Simulation summary

Compound	Space group	System	Method	Remark	Result	experiment
Cu2BaGeO4	P-3m1	-	DFT (PBEsol)	-	net moment 0.07 μB per atom	-
HfTaSe$_4$	C2/m, #12	keeping the HfVSe$_4$ lattice	PBE+D3(BJ)	-	density of states within about 0.2 eV of the Fermi level 0.345 states/eV per atom	-
Ni	-	-	DFT (PBE)	-	lattice constant a 3.518 Å; density 8.956 g/cm³; mean distance to the nearest neighbour 2.487 Å; shortest distance from Ni to another atom 2.487 Å	a = 3.52 Å (fcc, 298 K), density = 8.908 g/cm³ (ccp, 293 K)
Ti$_2$NiSn	Ama2, #40	-	DFT (PBE)	-	energy of formation -0.26 eV per atom	-
wurtzite CdS	P63mc	-	WC	-	calculated band gap 1.06 eV	band gap = 2.53 eV (hexagonal)
Hf$_2$ZrTiO$_8$	Pmm2, #25	pressurized to 1.5 GPa	r2SCAN meta-GGA	-	hole mass (harmonic mean over directions) 1.615 m_e	-
NbO$_2$	I4$_1$/amd, #141	under uniaxial strain of +1% in the [110] direction	r2SCAN meta-GGA	-	lattice constant a 4.020 Å; lattice constant c 8.799 Å; density 5.836 g/cm³; mean distance to the nearest neighbour 2.010 Å; shortest distance from O to its first shell of neighbours 2.010 Å; longest distance from O to its first shell of neighbours 2.150 Å	unstrained NbO2 (I41/a): density = 5.9 g/cm³ (X-ray)
CeVO$_4$	I4$_1$/amd, #141	under biaxial strain of +1.6% in the (100) plane	DFT (PBE)	-	lattice constant c 6.579 Å; density 4.703 g/cm³; mean distance to the nearest neighbour 1.850 Å; shortest distance from Ce to its first shell of neighbours 2.389 Å; longest distance from Ce to its first shell of neighbours 2.560 Å; strain normal to the (100) plane -0.818 %	unstrained CeVO4 (I41/amd): a = 7.354, c = 6.488 Å (diffraction); unstrained CeVO4 (kusuite, tetragonal, I41/amd): density = 4.76 g/cm³
Mo$_2$Re$_2$S$_5$Se$_3$	Pm, #6	under uniaxial strain of +0.8% in the [010] direction	PBE+D3(BJ)	-	density of states within about 0.4 eV of the Fermi level 0.441 states/eV per atom; energy relative to the unstrained cell 0.567 meV/atom; uniaxial stress, positive in tension 1.148 GPa	-
NiAs$_2$	C2/c, #15	-	GW (G₀W₀@PBE)	doubtful: the k-points may have missed a band edge, or a crossing of bands	calculated band gap 0.44 eV	NiAs2 (β, rammelsbergite, marcasite type, Pnnm): band gap = 0.05 eV (ceramic, thermal gap, approximate, from data at 400-500 K, resistivity vs temperature)
Co$_5$Pd$_3$	C2/m, #12	under uniaxial strain of -4.5% in the [010] direction	MEAM (force field)	-	energy relative to the unstrained cell 23.11 meV/atom; uniaxial stress, positive in tension -13.81 GPa	-
Li$_2$ZrWO$_6$	R3, #146	-	HSE06@PBE	-	calculated band gap 5.03 eV	-
CsGaS$_2$-mC16	C2/c, #15	under uniaxial strain of +0.5% in the [010] direction	DFT (PBE)	-	lattice constant a 7.712 Å; lattice constant b 12.45 Å; lattice constant c 6.004 Å; density 3.334 g/cm³; mean distance to the nearest neighbour 2.678 Å; shortest distance from S to its first shell of neighbours 2.325 Å	CsGaS2 (monoclinic TlGaSe2 type, layered, C2/c): a = 10.572, b = 10.571, c = 16.085 Å (single crystal, 293 K, single-crystal XRD, on the paper's own axes)
CdZnSn2O6	R3	+3.38% shear strain between [1-100] and [0001]	DFT (PBEsol)	-	mean distance to the nearest neighbour 2.056 Å; shortest distance from Zn to its first shell of neighbours 2.036 Å; longest distance from Zn to its first shell of neighbours 2.381 Å	-
PtSe$_2$	-	2D slab, in-plane uniaxial ε = +1%, ⊥ shortest lattice translation, other dimensions kept constant	GFN1-xTB (tight binding)	-	hole mass (harmonic mean over directions) 2.075 m_e; energy relative to the unstrained cell 0.652 meV/atom; uniaxial stress, positive in tension 0.524 N/m	-
Ga$_6$AlSb$_7$	R3m, #160	under uniaxial strain of +1.6% in the [0001] direction	DFT (PBE)	-	mean transverse strain -0.279 %	-
TiCo	Pm-3m, #221	-	MEAM (force field)	-	volume 12.5 Å³ per atom	-
IrCu$_2$Al	R3m, #160	-	PET-OMat-S (machine-learned potential)	without LO-TO splitting	top optical phonon 310 cm⁻¹	-
HfZrCl$_8$	P2, #3	-	optB88-vdW	-	calculated band gap 3.56 eV	-
Ba$_2$ZrTiO$_6$	P4/mmm, #123	-	RPBE	doubtful: it includes the strain energy of another functional's geometry	energy of formation -2.96 eV per atom	-
LiPd2As	Fm-3m	-	PET-OMAD-S (machine-learned potential)	without LO-TO splitting	top optical phonon 376 cm⁻¹	-
Cs$_2$YAgF$_6$	Fm-3m, #225	-	r2SCAN meta-GGA	-	lowest optical phonon at the zone centre (negative if imaginary) 41.09 cm⁻¹; mean electronic relative permittivity 2.394; long-wavelength refractive index (mean over directions) 1.547; birefringence (extraordinary less ordinary index) 0.000	-
Mg$_4$GdCu	Cmmm, #65	-	PBE+U	-	lattice constant a 13.61 Å; lattice constant b 20.42 Å; lattice constant c 3.908 Å	-
PbZrO$_3$	Amm2, #38	+2% strain along [010], no Poisson relaxation	PET-OMat-S (machine-learned potential)	-	energy relative to the unstrained cell 4.054 meV/atom; uniaxial stress, positive in tension 4.205 GPa	-